DFT results

TiNbMo4 (P2/m) by r2SCAN → V/N 16 Å^3/atom
InN (P63/mmc) by PBE → incompressibility 149 GPa [experiment: InN (wurtzite, P63mc): bulk modulus = 126 GPa]
In4SeS3 (Pm) by PBEsol → reciprocal of the direction-averaged inverse hole effective mass 0.302 m0
ScYAl2N4 (P2/m), -4.5% biaxial strain in the (010) plane by PBEsol → V/N 10 Å^3/atom
marcasite-type RuSb2, +1% biaxial strain parallel to (001) by rev-vdW-DF2 → lowest q = 0 optical phonon frequency ν_opt (minus sign if imaginary) 87.02 cm⁻¹
Ca3MnNiO6 (R-3c) by PBE+U → E_form -2.6 eV/atom
MnPt3 (P4/mmm) by MACE-MPA-0 (machine-learned potential) (remark: not the ground state) → E_form -0.4 eV/atom
L12 Pt3In (Pm-3m) by PBE → incompressibility 197 GPa
InGaO3 (R3c), -1.5% biaxial strain parallel to (0001) by AM05 → V/N 11 Å^3/atom [experiment: unstrained InGaO3 (P63/mmc): volume = 11.42 Å³/atom (diffraction)]
Cr3P (I-42m) by PET-OMat-S (machine-learned potential) → isotropic shear modulus μ (Hill approximation) 98.00 GPa, Young's modulus E in the Hill approximation 256.2 GPa, elastic stiffness constant C11 319.1 GPa, elastic stiffness constant C12 204.3 GPa, elastic stiffness constant C13 144.3 GPa, elastic stiffness constant C33 367.9 GPa
NaLiTa2O6 (R3) by PBE (remark: doubtful) → reciprocal of the direction-averaged inverse hole effective mass 2.241 m0
BaPbAsI (Pmm2) by PBE → lattice parameter a 4.503 Å, unit cell dimension b 5.457 Å, unit cell dimension c 8.381 Å, theoretical density 4.405 g/cc, average nearest-neighbour interatomic distance 3.063 Å